Computed values

Cs2LaInI6 (P4/mmm) by MACE-MPA-0 (machine-learned potential) -> average volume per atom 56.3 A^3/atom
Sn₃GeSi₂ (No. 21) by r²SCAN -> average volume per atom 27.7 A^3/atom
MnZrF₆ (No. 148) by CHGNet 0.3.0 (machine-learned potential) -> average volume per atom 18.1 A^3/atom
kesterite Cu₂ZnSnS₄ by SG4 -> average volume per atom 19.4 A^3/atom [expt.: volume = 20.02 Å³/atom (293 K, diffraction)]
Hf3SiO (Cmcm) by MACE-MPA-0 (machine-learned potential) -> average volume per atom 15.9 A^3/atom
Pu4LaCo3 (I4/mcm) by BEEF-vdW (remark: doubtful) -> average volume per atom 22.2 A^3/atom
PtPd3Co4 (I4/mmm) by EAM (force field) -> average volume per atom 13.1 A^3/atom
Ba₃NbFe₂S₉ (No. 164) by r²SCAN -> average volume per atom 22.2 A^3/atom
U₂Ni₃Al (No. 194) by SevenNet-0 (machine-learned potential) -> average volume per atom 15.3 A^3/atom
Zr2Ti2Ag (Cmmm) by HSE06 -> average volume per atom 19.7 A^3/atom
Sr₂TiPtO₆ (No. 124) by PBEsol -> average volume per atom 12.1 A^3/atom
W₂Mo₅ (No. 139) by HSE06 -> average volume per atom 15.5 A^3/atom